First-principles data

According to r²SCAN, Sc5Pd2Al3 (Cmcm) has a calculated band gap of 0.00 eV.
At the r²SCAN level, Lu2Hf2O7 (C2/m) shows a calculated band gap of 4.60 eV.
According to HSE06, CaAl2P2 (P63/mmc) has a calculated band gap of 0.85 eV.
At the HSE06 with spin-orbit coupling level, HgCdTeSe (R3m) shows a calculated band gap of 0.10 eV.
At the r2SCAN+rVV10 level, LaPdO3 (Pnma) shows a calculated band gap of 0.00 eV.
According to r2SCAN+U, Sr5Cr5O14 (Cm) has a calculated band gap of 0.00 eV.
At the HSE06+D3 level, In2Te5 (C2/c) shows a calculated band gap of 1.21 eV.
At the G0W0 with spin-orbit coupling level, Bi3InTa4O16 (P2) shows a calculated band gap of 4.31 eV.
At the HSE06 level, BeCdGe2As4 (I-4) shows a calculated band gap of 1.02 eV.
At the HSE06 level, KAuSe (Cmcm) shows a calculated band gap of 2.80 eV.
At the r²SCAN level, Sc3MgIn (Cmcm) shows a calculated band gap of 0.00 eV.
According to HSE06+D3, Sb2S3 (R-3m) has a calculated band gap of 0.59 eV. In experiments on Sb2S3 (Pnma), the band gap is 1.62 eV.
According to HSE06, CdBe2Se3 (Cmc21) has a calculated band gap of 3.44 eV.
At the r²SCAN level, LiSnP (P63mc) shows a calculated band gap of 0.75 eV.
At the DD-r2SCANH with spin-orbit coupling level, Ca3PbSe4 (R-3m) shows a calculated band gap of 2.51 eV.
According to r²SCAN, Sr2PdSn3 (P3m1) (non-spin-polarized) has a calculated band gap of 0.00 eV.
According to HSE06, hexagonal FeInO3 (P63/mmc) has a calculated band gap of 3.09 eV.
According to r2SCANh, Si3As4 (P-43m) has a calculated band gap of 1.10 eV.
At the HSE06 level, Cs2CdGeTe4 (I-42m) shows a calculated band gap of 1.42 eV.
According to DD-r2SCANH with spin-orbit coupling, HgAl2S4 (I-4) has a calculated band gap of 3.69 eV.
According to HSE06, BaZn2O3 (Immm) has a calculated band gap of 3.16 eV.
According to HSE06, Rb2SnO3 (Cmcm) has a calculated band gap of 4.01 eV.
At the HSE06 level, LaNbO3(TeO3) (P-1) shows a calculated band gap of 4.93 eV.
At the r²SCAN level, Sr2GeS4 (Ama2) shows a calculated band gap of 3.06 eV.
According to DD-r2SCANH, TmCuTe2 (P3m1) (remark: 4f levels left out) has a calculated band gap of 1.33 eV.
At the HSE06 level, CuSnIrS4 (P4122) shows a calculated band gap of 2.05 eV.
At the DD-r2SCANH with spin-orbit coupling level, ordered Hg0.25Cd0.75Se (P-43m) shows a calculated band gap of 1.12 eV.
At the r²SCAN level, matlockite (PbClF) (P4/nmm) shows a calculated band gap of 3.90 eV. In the lab, it shows a band gap of 5.2 eV (single crystal, reflection spectroscopy).
At the HSEsol level, ZnSc2S4 (Fd-3m) shows a calculated band gap of 1.43 eV. Experimentally, ZnSc2S4 (Fd-3m) has a band gap of 2.07 eV (powder, diffuse reflectance).
At the HSE06 level, EuSnI4 (P2/m) shows a calculated band gap of 2.56 eV.
According to HSE06, Ta2Te9 (P-1) has a calculated band gap of 0.83 eV.
According to HSE06, KSbB2O6 (Cc) has a calculated band gap of 5.02 eV.